Simulation summary

Formula	Symmetry	Case	measured	Theory	Remark	Result
Ti2Pt	I4/mmm	-	-	GGA-PBEsol	-	formation energy from the elements -0.72 eV atom⁻¹
Ta3Ti3WIr5	Cmm2	1:1 superlattice	-	GGA-PBEsol	-	formation energy from the elements -0.59 eV atom⁻¹
Ni2ZnHgGa2	P-4m2	2 + 2 superlattice	-	r²SCAN	-	atomic volume 16.0 Å3/atom
CaPd2GeSi	I4mm	-	-	optB88-vdW	doubtful: it includes the strain energy of another functional's geometry	formation energy from the elements -0.67 eV atom⁻¹
wurtzite magnesium selenide	P6_3mc	-	-	r²SCAN	-	directionally averaged hole effective mass (harmonic mean) 0.642 m_0
CoNiPt2	Pmmm	4:4 superlattice	-	PET-OMat-S (machine-learned potential)	-	atomic volume 13.4 Å3/atom
Hf2CrCd	P4/mmm	-	-	r²SCAN	-	formation energy from the elements 0.08 eV atom⁻¹
Fe2CoGa	F-43m	-	Fe2CoGa (Fm-3m): volume = 11.99 Å³/atom (diffraction)	PET-OMat-S (machine-learned potential)	-	atomic volume 11.6 Å3/atom
ZrMnGaC	P-6m2	-	-	PET-OMat-S (machine-learned potential)	-	atomic volume 14.0 Å3/atom
LaZnGa2Ge	I4mm	-	-	GGA-PBEsol	-	formation energy from the elements -0.49 eV atom⁻¹
CaCoSi	P4/nmm	-	-	LDA	-	calculated energy gap 0.00 eV
MoAs	I41md	-	-	PET-MAD-S 1.6 (machine-learned potential)	-	Voigt–Reuss–Hill shear modulus 92.17 GPa; VRH-averaged elastic modulus E 233.7 GPa; elastic stiffness c11 291.1 GPa; elastic stiffness c12 131.1 GPa; elastic stiffness c13 112.8 GPa; elastic stiffness c33 229.9 GPa
Hf3Zr3Pt4Ni2	P-1	2:2 superlattice	-	LDA	doubtful: it includes the strain energy of another functional's geometry	formation energy from the elements -0.89 eV atom⁻¹
Pd6AlIn	Fm-3m	1 + 1 superlattice	-	PET-OMat-S (machine-learned potential)	-	formation energy from the elements -0.51 eV atom⁻¹
Nb4Cr2IrRh	P4/mmm	2:2 superlattice	-	GGA-PBEsol	-	atomic volume 15.0 Å3/atom
InSb2Te4	-	2D sheet, two monolayers stacked with a 180° twist, tellurium above deeper-lying tellurium	-	optPBE-vdW	-	binding energy per unit area between the two layers 0.341 J/m²